DFT results

Compound & Space group & System & observed & Method & Remark & Result \\
\hline
PtCu5 & Cmmm & - & - & DFT (r2SCAN) & - & atomic volume 12.2 Å³/atom \\
IrNiSi4 & R-3m, no. 166 & - & - & PET-OMat-S (machine-learned potential) & without LO-TO splitting & maximum zone-center phonon frequency (no LO-TO splitting) 389 cm-1 \\
rubidium hexafluoridobromate(V) & R-3, no. 148 & - & highest zone-centre phonon = 564 cm⁻¹ (powder, Raman spectroscopy at room temperature) & SevenNet-l3i5 (machine-learned potential) & without LO-TO splitting & maximum zone-center phonon frequency (no LO-TO splitting) 555 cm-1 \\
rhombohedral germanium(II) selenide & - & - & GeSe (Pnma): volume = 22.57 Å³/atom (diffraction) & PET-MAD-S 1.6 (machine-learned potential) & doubtful: it relaxed to a cell whose proportions differ from the given one's by over 8% & atomic volume 23.6 Å³/atom \\
B1 caesium chloride & - & under uniaxial strain of +1% in the [111] direction & unstrained CsCl (B1, Fm-3m): refractive index = 1.534 (at 589 nm, high-temperature form); unstrained CsCl (Pm-3m): electronic permittivity = 2.6 (table mostly at 300 K) & DFT-PBEsol & - & minimum optical phonon frequency ω_min at the Γ point (imaginary modes negative) 97.15 cm-1; ⟨ε∞⟩ 2.497; n∞ (orientational average) 1.580; Δn (ne − no) 0.003 \\
Cd2Bi2O7 & Fd-3m, no. 227 & - & - & MACE-MPA-0 (machine-learned potential) & - & atomic volume 14.5 Å³/atom \\
Al2NP & P3m1, no. 156 & +2.4% equibiaxial strain in (10-10) & - & SCAN & - & atomic volume 15.4 Å³/atom \\
alpha-elemental tin & - & -1.5% equibiaxial strain in (001) & Sn (diamond cubic (alpha-Sn), Fd-3m): highest zone-centre phonon = 198 cm⁻¹ (film, 300 K, Raman spectroscopy) & GFN1-xTB (tight binding) & without LO-TO splitting & maximum zone-center phonon frequency (no LO-TO splitting) 219 cm-1 \\